Calculated properties

1. beta-AlLi5O4: r2SCAN V/N 9.2 Å³ per atom; vs experiment: volume = 9.36 Å³/atom (diffraction)
2. alpha-SnSe in Pnma, #62: r²SCAN+rVV10 V/N 26.9 Å³ per atom; vs experiment: SnSe (Fm-3m): volume = 27.27 Å³/atom (diffraction)
3. GaScLa in I4/mmm, #139: PBE V/N 26.7 Å³ per atom
4. Cu5Ca in P6/mmm, #191: r2SCAN V/N 14.7 Å³ per atom
5. AgYSi in Pnma, #62: PBEsol V/N 19.4 Å³ per atom
6. ZrRb2O3 in P6_3/mcm, #193: r2SCAN V/N 16.9 Å³ per atom
7. PaLiN2 in Fm-3m, #225: r²SCAN+rVV10 V/N 10.7 Å³ per atom
8. Mg2K2Te3 in I-4m2, #119: r²SCAN+rVV10 V/N 34.4 Å³ per atom
9. L12 Ga3Lu: r2SCAN V/N 18.0 Å³ per atom; vs experiment: volume = 18.11 Å³/atom (diffraction)
10. CaF2-type In2Au: PBE V/N 24.9 Å³ per atom; vs experiment: volume = 22.91 Å³/atom (diffraction)
11. La3MgO5Cl in P4/nmm: r2SCAN V/N 16.1 Å³ per atom
12. ScZnKTe3 in Cmcm, #63: r2SCAN V/N 31.4 Å³ per atom
13. γ-GeSe in P6_3mc, #186: r²SCAN+rVV10 V/N 23.7 Å³ per atom; vs experiment: GeSe (Pnma): volume = 22.91 Å³/atom (diffraction)
14. Ca3CN2S2 in C2/m, #12: r2SCAN V/N 18.8 Å³ per atom
15. Sr2CoNbO6 in Fm-3m: r2SCAN V/N 11.7 Å³ per atom
16. Co15Fe8B6 in Fm-3m, #225: r2SCAN V/N 9.9 Å³ per atom
17. HgAsO3 in P-31m, #162: r²SCAN+rVV10 V/N 15.6 Å³ per atom
18. MgCN2 in R-3m: r2SCAN V/N 10.9 Å³ per atom
19. Pt2Ir2Th3Ba in Pmmn, #59: r²SCAN+rVV10 V/N 24.8 Å³ per atom
20. K2H7F9 in P1, #1: r²SCAN+rVV10 V/N 12.9 Å³ per atom
21. Sn2KH in P3m1, #156: r²SCAN+rVV10 V/N 27.8 Å³ per atom
22. FeLiP in P4/nmm, #129: r2SCAN V/N 14.0 Å³ per atom
23. HfSiSe in P4/nmm, #129: r2SCAN V/N 19.3 Å³ per atom; vs experiment: volume = 18.27 Å³/atom (diffraction)
24. Al3BO6 in P21: r2SCAN V/N 8.2 Å³ per atom
25. Al2MgS4 in R3m, #160: r2SCAN V/N 18.8 Å³ per atom; vs experiment: Al2MgS4 (Pnma): volume = 19.10 Å³/atom (diffraction)
26. Al2CaO4 in P2_1/m, #11: r2SCAN V/N 10.8 Å³ per atom; vs experiment: Al2CaO4 (P21/c): volume = 12.73 Å³/atom (diffraction)
27. ZrGeSb in P4/nmm: r²SCAN+rVV10 V/N 21.0 Å³ per atom
28. ilmenite NbNaO3: r2SCAN V/N 12.8 Å³ per atom; vs experiment: volume = 12.83 Å³/atom (diffraction)
29. spinel CuRh2S4 in Fd-3m: r2SCAN V/N 16.8 Å³ per atom; vs experiment: volume = 16.76 Å³/atom (diffraction)
30. orthorhombic SmF3: r2SCAN V/N 12.8 Å³ per atom; vs experiment: volume = 13.00 Å³/atom (diffraction)
31. Hf3N4 in C2/m, #12: r2SCAN V/N 13.1 Å³ per atom; vs experiment: Hf3N4 (I-43d): volume = 10.75 Å³/atom (diffraction)
32. CdCaLi4O4 in P2/m, #10: r2SCAN V/N 10.2 Å³ per atom